r2SCAN gives chromium dihydride (No. 139) (remark: doubtful: it relaxed to a cell whose proportions differ from the given one's by over 8%) a DOS within ~0.4 eV of EF of 0.232 states/eV per atom and a largest local magnetic moment (spin contribution) of 3.184 μ_B. RPBE predicts that CaPb (No. 123) has a DOS within ~0.4 eV of EF of 0.411 states/eV per atom. AM05 predicts that Mn4Zn3Pd (No. 229) has a DOS within ~0.4 eV of EF of 0.696 states/eV per atom and a largest local magnetic moment (spin contribution) of 3.165 μ_B. r2SCAN gives NbTi3Ge4Si4 (No. 5) a DOS within ~0.4 eV of EF of 0.291 states/eV per atom. r2SCAN predicts that TaCu5 (No. 167) has a DOS within ~0.4 eV of EF of 0.469 states/eV per atom. r2SCAN gives WTi2VO8 (Pm) a DOS within ~0.4 eV of EF of 0.256 states/eV per atom, a degree of spin polarisation around EF of 54.81 % and a largest local magnetic moment (spin contribution) of 1.312 μ_B. revTPSS predicts that Ag12Sn3Sb (No. 25) (under uniaxial strain of -4.5% in the [100] direction, other dimensions fixed) has a DOS within ~0.4 eV of EF of 0.245 states/eV per atom. PBE+D3 gives SbB5N6 (No. 155) (remark: doubtful) a DOS within ~0.4 eV of EF of 0.358 states/eV per atom. PBE gives LiHgC12 (No. 191) a DOS within ~0.4 eV of EF of 0.133 states/eV per atom, a second-order elastic constant C11 of 576.7 GPa, a second-order elastic constant C12 of 93.71 GPa, a second-order elastic constant C13 of -0.05 GPa, a second-order elastic constant C33 of 2.06 GPa and a second-order elastic constant C44 of 0.08 GPa. PBEsol predicts that Ta4W4SiCN4 (No. 21) has a DOS within ~0.4 eV of EF of 0.450 states/eV per atom. PBEsol predicts that NbWO4 (No. 31) (+1.2% equibiaxial strain in (001)) has a DOS within ~0.4 eV of EF of 0.441 states/eV per atom. r2SCAN predicts that NbW2MoSe8 (No. 187) has a DOS within ~0.4 eV of EF of 0.204 states/eV per atom. optB88-vdW gives Mo3ReS6Se2 (No. 8) ([100], [010] shear strain component = +3%) a DOS within ~0.4 eV of EF of 0.281 states/eV per atom. LDA (VWN) predicts that WReS2Se2 (No. 164) has a DOS within ~0.4 eV of EF of 0.434 states/eV per atom. r2SCAN gives Mg2Pt (No. 180) (+2% equibiaxial strain in (10-10), other strain components zero) a DOS within ~0.4 eV of EF of 0.341 states/eV per atom, a ΔE vs. the undeformed cell of 9.059 meV per atom and an average in-plane normal stress (+ tensile, − compressive) of 3.716 GPa. LDA gives ordered W0.25Mo0.75S0.25Te1.75 (No. 6) ([010], [001] shear strain component = +4.5%) a DOS within ~0.4 eV of EF of 0.349 states/eV per atom. PBE gives ordered W0.75Mo0.25Ge0.25Si1.75 (No. 44) a DOS within ~0.4 eV of EF of 0.136 states/eV per atom. PBEsol gives Zr2TiN3 (No. 10) a DOS within ~0.4 eV of EF of 0.374 states/eV per atom and an energy relative to the ordered P21/m structure of 11.51 meV per atom. RPBE predicts that TiTaNbRu3 (No. 25) (pressurized to 8 GPa) has a DOS within ~0.4 eV of EF of 0.778 states/eV per atom. TPSS gives Ti5S8 (No. 12) a DOS within ~0.4 eV of EF of 0.562 states/eV per atom. r2SCAN gives AuGa4 (No. 68) a DOS within ~0.4 eV of EF of 0.327 states/eV per atom. PBE+D3(BJ) gives TaW3Se8 (No. 25) (remark: doubtful) a DOS within ~0.4 eV of EF of 0.259 states/eV per atom. PBEsol gives ordered NiGe0.5Si0.5 (No. 11) (+2% equibiaxial strain in (001), other strain components zero) a DOS within ~0.4 eV of EF of 0.294 states/eV per atom, a ΔE vs. the undeformed cell of 11.31 meV per atom and an average in-plane normal stress (+ tensile, − compressive) of 7.318 GPa. vdW-DF2 predicts that HfTi2VO8 (No. 115) (+3.6% equibiaxial strain in (001)) has a DOS within ~0.4 eV of EF of 0.280 states/eV per atom, a degree of spin polarisation around EF of 88.94 % and a largest local magnetic moment (spin contribution) of 0.915 μ_B. PBE predicts that spinel GeFe2O4 has a DOS within ~0.4 eV of EF of 0.488 states/eV per atom, a degree of spin polarisation around EF of -98.93 % and a largest local magnetic moment (spin contribution) of 3.580 μ_B. In experiments on it, the ordered moment is 3 μB (for Fe, give or take 0.1, in a non-coplanar order with six propagation vectors, by neutron diffraction, on a single crystal). r2SCAN+rVV10 gives TiTaGeSi3 (No. 21) a DOS within ~0.4 eV of EF of 0.265 states/eV per atom. PBE predicts that Hf3Ni2Si3 (Cmcm) (+2% biaxial strain in the (001) plane, other dimensions held) has a DOS within ~0.4 eV of EF of 0.495 states/eV per atom, a ΔE vs. the undeformed cell of 13.87 meV per atom and an average in-plane normal stress (+ tensile, − compressive) of 7.266 GPa. PBE gives FePt2Ni9 (No. 123) (+3% equibiaxial strain in (110)) a DOS within ~0.4 eV of EF of 1.253 states/eV per atom, a degree of spin polarisation around EF of -57.30 % and a largest local magnetic moment (spin contribution) of 2.866 μ_B. RPBE gives HfWN2 (No. 187) (62% unlike-species pairs, P-6m2 ordering) a DOS within ~0.4 eV of EF of 0.122 states/eV per atom. optB88-vdW predicts that HfMoTi2O8 (No. 65) has a DOS within ~0.4 eV of EF of 0.293 states/eV per atom, a degree of spin polarisation around EF of 65.09 % and a largest local magnetic moment (spin contribution) of 1.312 μ_B. LDA gives aluminum monoiodide (No. 12) a DOS within ~0.4 eV of EF of 0.267 states/eV per atom. LDA gives Ti8N5 (No. 115) (-0.75% equibiaxial strain in (100)) a DOS within ~0.4 eV of EF of 0.569 states/eV per atom.